Simulation summary

We ran HSE06@PBE on Ge3SiO8 in C2/m (+2% uniaxial strain along [001]) and found that its calculated E<sub>g</sub> is 4.25 eV.

We ran DFT-PBEsol on Ga<sub>2</sub>AlAs<sub>3</sub> in Imm2 (+1.6% biaxial strain parallel to (001)) and found that its cell length a is 4.092 Å, its cell length b is 12.26 Å, its c lattice constant is 5.592 Å, its mass density is 4.631 g/cm^3, its ⟨d<sub>NN</sub>⟩ is 2.474 Å and its minimum first-shell distance around Al is 2.471 Å.

We ran EAM (force field) on TiMo in C2/m (+2.25% uniaxial strain along [001], other dimensions held) and found that its E<sub>strained</sub> − E<sub>unstrained</sub> is 5.305 meV per atom and its σ<sub>uniaxial</sub> (tensile > 0) is 4.375 GPa.

We ran DFT-PBEsol on Ga<sub>2</sub>ScInO<sub>6</sub> in R3 (-3% biaxial strain parallel to (0001)) and found that its E<sub>strained</sub> − E<sub>unstrained</sub> is 24.53 meV per atom and its mean in-plane stress σ<sub>∥</sub> (positive = tensile) is -12.38 GPa.

We ran SCAN on MnBiS<sub>2</sub>Cl in C2/m (+2% biaxial strain parallel to (001)) and found that its largest single-site spin moment (m<sub>max</sub>) is 4.484 μ_B.

We ran rev-vdW-DF2 on super-tetragonal bismuth iron oxide (pressurized to 3 GPa) and found that its atomic volume is 12.7 Å³/atom. Measurements on BiFeO3 (R3c) at ambient pressure find a volume of 12.47 Å³/atom (295 K, diffraction).

When a two-dimensional structure of ordered Sn<sub>0.5</sub>Ge<sub>0.5</sub>Sb<sub>2</sub>Te<sub>4</sub> is calculated with DFT-PBEsol, the valence band maximum below the vacuum level is 4.68 eV.

We ran GW (G₀W₀@LDA) on cubic BaZrO3 in Pm-3m (+2.4% uniaxial strain along [111]) and found that its calculated minimum direct band gap is 4.991 eV. In experiments on unstrained BaZrO3 (cubic perovskite, Pm-3m), the smallest direct gap is 4.89 eV (UV-visible transmittance).

We ran DFT-PBE on MgMnSn<sub>2</sub>H<sub>6</sub> in Amm2 (remark: doubtful) and found that its largest single-site spin moment (m<sub>max</sub>) is 2.581 μ_B.

When NiAs-type SnCu in P6<sub>3</sub>/mmc (+2.25% [0001] uniaxial strain) is calculated with PET-OMAD-S (machine-learned potential), the atomic volume is 18.4 Å³/atom. In experiments on unstrained SnCu (P63/mmc), the volume is 19.33 Å³/atom (diffraction).

We ran DFT-PBE on Nd<sub>10</sub>CrGe<sub>2</sub>Si<sub>3</sub> in Fmm2 and found that its cell length a is 10.94 Å, its cell length b is 14.15 Å and its c lattice constant is 11.18 Å.

When Nb2WMo2 in R-3m is calculated with PET-OMAD-S (machine-learned potential), the polycrystalline shear modulus in the Voigt-Reuss-Hill approximation is 75.84 GPa, the Young's modulus (Voigt–Reuss–Hill average) is 204.0 GPa, the elastic stiffness coefficient c<sub>11</sub> is 316.8 GPa, the elastic stiffness coefficient c<sub>12</sub> is 165.4 GPa, the elastic stiffness coefficient c<sub>13</sub> is 178.5 GPa and the elastic stiffness coefficient c<sub>33</sub> is 297.3 GPa.